Crystal & Symmetry & System & Method & Remark & Result & experiment \\
\hline
yttrium vanadium oxide YVO$_4$ & Cmcm & - & r²SCAN & has imaginary modes; without LO-TO splitting & highest optical phonon frequency at Γ 942 cm^-1 & YVO4 (I41/amd): highest zone-centre phonon 890 cm⁻¹ (spontaneous Raman) \\
wurtzite MnO & - & - & r2SCAN+U & - & average vibrational frequency of the manganese atoms 188 cm^-1; average vibrational frequency of the oxygen atoms 401 cm^-1 & - \\
A-type Y2O3 & P-3m1 & at 300 K & r²SCAN & - & frequency ω at which the normalized cumulative κ$_L$ reaches 50% 87 cm^-1; frequency ω at which the normalized cumulative κ$_L$ reaches 90% 323 cm^-1 & - \\
CsSmO2 & P63/mmc & holes & r2SCAN + spin-orbit coupling & - & Seebeck coefficient α for a doping density of 1e+18/cm³ at 900 K 899 uV/K; Seebeck coefficient α for a doping density of 1e+19/cm³ at 900 K 701 uV/K; Seebeck coefficient α for a doping density of 1e+20/cm³ at 900 K 503 uV/K; Seebeck coefficient α for a doping density of 1e+21/cm³ at 900 K 307 uV/K & - \\
CuInSe2 & I-42m & - & r2SCAN+rVV10 and r2SCAN & - & maximum e$_{33}$ over all directions 0.01 C/m²; hydrostatic d coefficient magnitude 0.0 pC/N; maximum k_t² 0.0 %; k²_max (thickness-shear mode) 0.2 %; highest transverse thin-film piezoelectric coefficient e$_{31}$,f 0.05 C/m²; (e$_{31}$,f²/ε)_max 0.03 GPa & - \\
Si$_2$BAs & I-42d & conduction-band electrons & r2SCAN + spin-orbit coupling & The undoped crystal's own electrons and holes change the coefficient by 10 μV/K or more up to 10¹⁸ per cm³ at 300 K, up to 10¹⁹ at 600 K and up to 10²⁰ at 900 K, and the second set's often at heavier doping and lower temperature too. Those values hang on the gap, and on giving electrons and holes the same relaxation time. r2SCAN usually makes a gap too narrow. HSE06 gives these bands a gap of 0.58 eV & Seebeck coefficient α for a doping density of 1e+18/cm³ at 300 K -434 uV/K; Seebeck coefficient α for a doping density of 1e+19/cm³ at 300 K -263 uV/K; Seebeck coefficient α for a doping density of 1e+20/cm³ at 300 K -104 uV/K; Seebeck coefficient α for a doping density of 1e+21/cm³ at 300 K -21 uV/K & - \\
α-Ga$_4$GeO$_8$ & - & - & r²SCAN & - & pressure derivative of the highest mode frequency 5.1 cm-1/GPa; Grueneisen coefficient of the highest-lying vibrational mode 1.03; lowest mode gamma of vibrations at 50 cm-1 or higher -0.7; K 166 GPa & - \\
chromium sulfide CrS$_2$ & R3m & at T = 600 K & r2SCAN+rVV10 & - & lattice thermal conductivity along the a axis 33 W/mK; LTC along the b-axis 33 W/mK; c-axis lattice thermal conductivity 1.6 W/mK & - \\